{"compound": "hexagonal Ta₂WCN₂", "space_group": "P6̄m2", "method": "PET-OMat-S (machine-learned potential)", "elastic stiffness coefficient c44 [GPa]": 167.5, "isotropic Poisson ratio (VRH)": 0.258, "longitudinal sound speed in the polycrystalline material [km s⁻¹]": 6.305, "aggregate shear-wave velocity V_S [km s⁻¹]": 3.602, "Θ_D (elastic) [K]": 537.0}
{"compound": "hexagonal MgIn₂SnO₆", "space_group": "P6̄m2", "method": "MACE-MPA-0 (machine-learned potential)", "elastic stiffness coefficient c44 [GPa]": 54.53, "isotropic Poisson ratio (VRH)": 0.401}
{"compound": "tetragonal WNbAl₆", "space_group": "P4/mmm", "method": "PET-OMat-S (machine-learned potential)", "elastic stiffness coefficient c44 [GPa]": 93.44, "isotropic Poisson ratio (VRH)": 0.251}
{"compound": "tetragonal ordered GaP₀.₂₅As₀.₅Sb₀.₂₅", "space_group": "I4̄2m", "method": "PET-OMAD-S (machine-learned potential)", "elastic stiffness coefficient c44 [GPa]": 51.79, "isotropic Poisson ratio (VRH)": 0.245, "hardness (Vickers, empirical estimate) [GPa]": 5.836, "longitudinal sound speed in the polycrystalline material [km s⁻¹]": 4.700, "aggregate shear-wave velocity V_S [km s⁻¹]": 2.729, "Θ_D (elastic) [K]": 315.9}
{"compound": "AlGaP2", "space_group": "P4/mmm", "method": "SevenNet-l3i5 (machine-learned potential)", "elastic stiffness coefficient c44 [GPa]": 31.91, "isotropic Poisson ratio (VRH)": 0.297, "longitudinal sound speed in the polycrystalline material [km s⁻¹]": 6.143, "aggregate shear-wave velocity V_S [km s⁻¹]": 3.302, "Θ_D (elastic) [K]": 432.5}
{"compound": "ceria (CeO₂)", "space_group": "Fm3̄m", "method": "DFT (LDA)", "elastic stiffness coefficient c44 [GPa]": 67.71, "isotropic Poisson ratio (VRH)": 0.314, "longitudinal sound speed in the polycrystalline material [km s⁻¹]": 6.600, "aggregate shear-wave velocity V_S [km s⁻¹]": 3.434, "Θ_D (elastic) [K]": 488.2, "lab value": "C44 60 GPa (fluorite, single crystal, 298 K), Poisson's ratio 0.311 (cubic), longitudinal speed of sound 6.357 km/s (cubic fluorite, ceramic, ultrasonic time of flight in Paris-Edinburgh press), transverse speed of sound 3.39 km/s (cubic fluorite, ceramic, ultrasonic time of flight in Paris-Edinburgh press), Debye temperature 455 K (polycrystal, calorimetric, T^3 term of the heat capacity below 10 K)"}
{"compound": "face-centered cubic Rh", "method": "revTPSS", "elastic stiffness coefficient c44 [GPa]": 219.9, "lab value": "C44 184 GPa (fcc, 300 K)"}
{"compound": "trigonal ZrSi₅C₆", "space_group": "P3m1", "method": "GFN1-xTB (tight binding)", "elastic stiffness coefficient c44 [GPa]": -53.69}